* Sr3OS2 in P-3m1: r²SCAN theoretical smallest valence-to-conduction band gap at the same k-point 3.296 eV
* ordered Sc0.5In0.25Ga0.25N in C2/m: GGA-PBEsol theoretical smallest valence-to-conduction band gap at the same k-point 1.808 eV
* M-YTaO4 in C2/c, at 1.5 gigapascals: LDA theoretical smallest valence-to-conduction band gap at the same k-point 4.198 eV [measured: YTaO4 (C2/c) at ambient pressure: band gap = 5.0 eV (transmittance)]
* Ba2BeN2 in I4/mmm: HSE06 theoretical smallest valence-to-conduction band gap at the same k-point 1.620 eV
* Y2SiMoO8 in I-4, +2.4% equibiaxial strain in (001), other strain components zero: HISS+SOC theoretical smallest valence-to-conduction band gap at the same k-point 4.386 eV
* ordered In0.5Al0.5P0.5As0.5 in P3m1: PBEsol+D3(BJ) theoretical smallest valence-to-conduction band gap at the same k-point 0.825 eV
* ordered SnPbSTe0.5Se0.5 in Pm, +2.4% [100] uniaxial strain, lateral dimensions fixed: GW (G0W0 from PBEsol) theoretical smallest valence-to-conduction band gap at the same k-point 1.349 eV
* Li3P in Pm-3n: r²SCAN theoretical smallest valence-to-conduction band gap at the same k-point 1.549 eV
* CaHgI2 in R-3m: rev-vdW-DF2 theoretical smallest valence-to-conduction band gap at the same k-point 3.328 eV
* BaAu2GeTe4 in I222: HSE06 theoretical smallest valence-to-conduction band gap at the same k-point 0.580 eV, hole effective mass (harmonic mean over directions) 0.441 m_0, G_VRH 8.65 GPa, E_Hill 22.92 GPa, ν_VRH 0.325, polycrystalline P-wave velocity 2.224 km/s
* Ag4S3O3 in P1, +1% biaxial strain in the (100) plane: HSE06 theoretical smallest valence-to-conduction band gap at the same k-point 0.914 eV
* ordered Mg0.75Cd0.25Te0.25S0.75 in R3m, -1% uniaxial strain parallel to [11-20]: GGA-PBEsol theoretical smallest valence-to-conduction band gap at the same k-point 1.633 eV
* Ge2BiSbSe5 in Cm: HISS theoretical smallest valence-to-conduction band gap at the same k-point 0.716 eV
* 15R-ZnS, +1.2% uniaxial strain parallel to [11-20]: PBEsol+U theoretical smallest valence-to-conduction band gap at the same k-point 2.489 eV [measured: unstrained ZnS (β, F-43m): band gap = 3.6 eV (0 K)]
* Be2CuInS4 in I-42m, same cell size and shape as Be2CuGaS4: M06-SX theoretical smallest valence-to-conduction band gap at the same k-point 3.496 eV
* KTlS5 in Cm: GGA-PBEsol theoretical smallest valence-to-conduction band gap at the same k-point 1.559 eV
* Ca2MgS3 in Immm: HSE06 theoretical smallest valence-to-conduction band gap at the same k-point 4.268 eV
* ordered Ga0.5Al1.5NP in Pm: HSE06 theoretical smallest valence-to-conduction band gap at the same k-point 1.642 eV
* Li4BaAs2 in R-3m: GGA-PBEsol theoretical smallest valence-to-conduction band gap at the same k-point 1.171 eV
* ordered Cs0.5K0.5TlO in Cm: HSE06 theoretical smallest valence-to-conduction band gap at the same k-point 2.443 eV
* Ca4ZnSe5 in R-3m: GGA-PBEsol theoretical smallest valence-to-conduction band gap at the same k-point 2.033 eV
* Mg4ClF7 in Pm: r²SCAN theoretical smallest valence-to-conduction band gap at the same k-point 5.136 eV
* CsYS2 in R-3m: GLLB-SC theoretical smallest valence-to-conduction band gap at the same k-point 4.887 eV
* half-Heusler TiCoSb in F-43m, -3% uniaxial strain parallel to [110]: HSE06 theoretical smallest valence-to-conduction band gap at the same k-point 2.300 eV
* AgInGa4S4Se4 in P-42m, +0.75% shear strain between [110] and [001]: HSE06 theoretical smallest valence-to-conduction band gap at the same k-point 1.673 eV, E(ε) − E(0) 0.082 meV/atom, shearing stress (τ) 0.142 GPa
* HgIn4As4O in R3m: HISS theoretical smallest valence-to-conduction band gap at the same k-point 0.171 eV
* CsYHgBr6 in P312: evGW@r2SCAN theoretical smallest valence-to-conduction band gap at the same k-point 5.137 eV
* Mo4SeTe7 in Cm: HSE06 theoretical smallest valence-to-conduction band gap at the same k-point 1.294 eV
* SnHfSi2O8 in P2/m: HSE06 theoretical smallest valence-to-conduction band gap at the same k-point 3.810 eV
* Cu2CdSiSeTe3 in Cm: GW (G0W0 from HSE06) theoretical smallest valence-to-conduction band gap at the same k-point 1.228 eV
* ordered Mg0.25Hg0.25Zn0.5S in P-4m2: GLLB-SC theoretical smallest valence-to-conduction band gap at the same k-point 2.564 eV
* SbI3Br2Cl6 in P-1, at 3 gigapascals: HSE06+D3(BJ) theoretical smallest valence-to-conduction band gap at the same k-point 2.041 eV